Calculated properties

Task: estimate the HSE06+D3 result for an atomically thin sheet of orthorhombic ZnTeMoO6 (P21212, #18) (2 layers).
Answer: electron affinity 4.48 eV

Q: What does DFT (LDA) give for an atomically thin sheet of rhombohedral Tl2ZrBr6 (R-3, #148) (3 layers)?
A: The electron affinity is 4.35 eV.

Task: estimate the DFT-HSE06 result for monoclinic LiSnBr3(010) surface (P21/m, #11) (6.5 Å film).
Answer: electron affinity 3.42 eV

Task: estimate the DFT-PBEsol result for tetragonal CsCuBr3(100) surface (I4/mmm, #139) (7.3 Å film).
Answer: electron affinity 5.53 eV

Q: What does DFT-PBEsol give for 4H-Ge(10-11) surface (10.9 Å film, hydrogen-capped)?
A: The electron affinity is 3.72 eV.

Q: What does HISS give for Se substituting for O (site 2 of 2) in a sheet of Co2TeO3Cl2 (1 in 12) (remark: doubtful)?
A: The electron affinity is 5.20 eV.

Task: estimate the DFT-r2SCAN result for orthorhombic GaAl3BAs5(100) surface (Imm2, #44) (7.7 Å film).
Answer: electron affinity 4.50 eV

Q: What does DFT-r2SCAN give for an atomically thin sheet of NaSnBr3?
A: The electron affinity is 3.83 eV.

Q: What does HSE06+D3(BJ) give for an atomically thin sheet of rhombohedral Hf3SSe2Te3 (R3, #146) (1 layer)?
A: The electron affinity is 4.55 eV.

Task: estimate the DFT-r2SCAN result for a (001) slab of low cristobalite (SiO2) (5.3 Å film).
Answer: electron affinity 4.18 eV
When SiO2 (amorphous) is measured, the electron affinity is 0.9 eV (298 K).

Task: estimate the DFT-HSE06 result for orthorhombic CdTe(010) surface (Pbca, #61) (4.6 Å film).
Answer: electron affinity 3.15 eV
As measured, CdTe (F-43m) has an electron affinity of 4.28 eV.

Task: estimate the r2SCAN+D3(BJ) result for tetragonal MgBeSn2As4(100) surface (I-4, #82) (8.7 Å film).
Answer: electron affinity 3.89 eV

Task: estimate the DFT-r2SCAN result for the (110) surface of RbAuC2 (P4/mmm) (15.8 Å film).
Answer: electron affinity 2.63 eV

Task: estimate the DFT-PBEsol result for trigonal Zn3S2Te(11-20) surface (P3m1, #156) (7.9 Å film).
Answer: electron affinity 3.60 eV

Q: What does DFT-r2SCAN give for ilmenite-type MgTiO3(10-11) surface (8.3 Å film)?
A: The electron affinity is 2.69 eV.

Task: estimate the DFT (LDA) result for the (11-20) surface of Sr2AuN (R-3m) (7.6 Å film).
Answer: electron affinity 2.71 eV

Q: What does DFT (LDA) give for a sheet of Sn2GeS2Se4?
A: The electron affinity is 5.76 eV.

Task: estimate the DFT-HSE06 result for monoclinic Sc2V3O8(100) surface (C2/m, #12) (9.9 Å film).
Answer: electron affinity 1.01 eV

Q: What does DFT-r2SCAN give for trigonal ordered K0.5Na0.5CuTe(11-20) surface (P-3m1, #164) (8.8 Å film)?
A: The electron affinity is 2.40 eV.

Q: What does HSE03 give for orthorhombic ordered Mg0.5Zn0.5S(100) surface (Pmn21, #31) (11.7 Å film)?
A: The electron affinity is 2.99 eV.

Q: What does HISS give for monoclinic ordered Mg0.5Cd0.5S0.5Se0.5(010) surface (Cm, #8) (8.3 Å film)?
A: The electron affinity is 3.45 eV.

Task: estimate the DFT-HSE06 result for monoclinic KGaSe2(001) surface (C2/c, #15) (5.4 Å film).
Answer: electron affinity 2.38 eV

Task: estimate the AM05 result for orthorhombic CuBiSF2(110) surface (Cmcm, #63) (11.0 Å film).
Answer: electron affinity 3.28 eV

Q: What does r2SCAN+rVV10 give for rhombohedral KIrF6(11-20) surface (R-3m, #166) (7.6 Å film)?
A: The electron affinity is 7.01 eV.